Task: estimate the optB88-vdW result for Hf2TaC2N (P-3m1).
Answer: calculated bandgap energy 0.00 eV

Experimentally, unstrained MgCO3 (R-3c) has a volume of 9.31 Å³/atom (297 K, diffraction).
Q: What does TPSS give for magnesite (magnesium carbonate) (R-3c, #167) (-1% equibiaxial strain in (0001))?
A: The mean atomic volume is 9.4 Å³ per atom.